First-principles data

Formula; Space group; System; Functional; Remark; Result; observed
EuFeGe3; I4mm; -; r2SCAN meta-GGA; -; magnetic moment 1.6 μB per atom; -
monoclinic SnCsH2Br; Cm; -; SOGGA; -; "lowest optical phonon at the zone centre (negative if imaginary) 43.26 cm⁻¹; mean electronic relative permittivity 4.247; long-wavelength refractive index (mean over directions) 2.061"; -
tetragonal AlAgSiS4; I-4; -0.5% biaxial strain parallel to (001); DFT (PBEsol); -; "lowest optical phonon at the zone centre (negative if imaginary) 65.23 cm⁻¹; mean electronic relative permittivity 5.751; long-wavelength refractive index (mean over directions) 2.398; birefringence (extraordinary less ordinary index) 0.005"; -
A15 AuNb3; -; -; r2SCAN meta-GGA; -; "density 11.14 g/cm³; mean distance to the nearest neighbour 2.684 Å; lattice constant a 5.214 Å; mean distance from Au to its 12 nearest neighbours 2.915 Å"; a = 5.215 Å (diffraction)
orthorhombic Ta2O5; Cmmm; [100]–[010] shear strain: +5.4%; rev-vdW-DF2; -; "energy relative to the unstrained cell 1.785 meV/atom; shear stress 0.857 GPa"; -
tetragonal ordered Mg0.5Hg0.5Se; P-4m2; -; HSE03; -; calculated band gap 1.3 eV; -
tetragonal PdMgSrGe2; I-4m2; -; DFT (PBEsol); -; formation energy -0.6 eV per atom; -
trigonal Al2CaC2; P-3m1; -; DFT-LDA; -; formation energy -0.3 eV per atom; -
rhombohedral AlLaO3; -; +2.4% axial strain in the [1-100] direction; r2SCAN meta-GGA; without LO-TO splitting; highest zone-center phonon 751 cm⁻¹; -
hexagonal Hf2Se; P6_3/mmc; -; r2SCAN meta-GGA; -; volume 21 Å³ per atom; -
trigonal ScAgS2; P3m1; lattice fixed to that of AgAlS2; SCAN; -; calculated band gap 1.2 eV; -
Ra2AuInO4; P4/mmm; +0.75% biaxial strain in the (110) plane; B3PW91; -; calculated smallest direct gap 3.099 eV; -
monoclinic In3KF4; Pm; -; DFT (PBEsol); -; electron effective mass 0.50 electron masses; -
orthorhombic AuCuRb2C4; Pmmm; 0.5 GPa; Hartree-Fock+SOC; -; volume 29 Å³ per atom; -
tetragonal Tl4HgCd3Cl4; I-42m; +1.2% biaxial strain parallel to (001); HSE06 hybrid DFT; -; "energy relative to the unstrained cell 1.139 meV/atom; mean in-plane stress, positive in tension 0.474 GPa"; -
cubic InPdPtSc; F-43m; -; HSE06 hybrid DFT; -; volume 18 Å³ per atom; -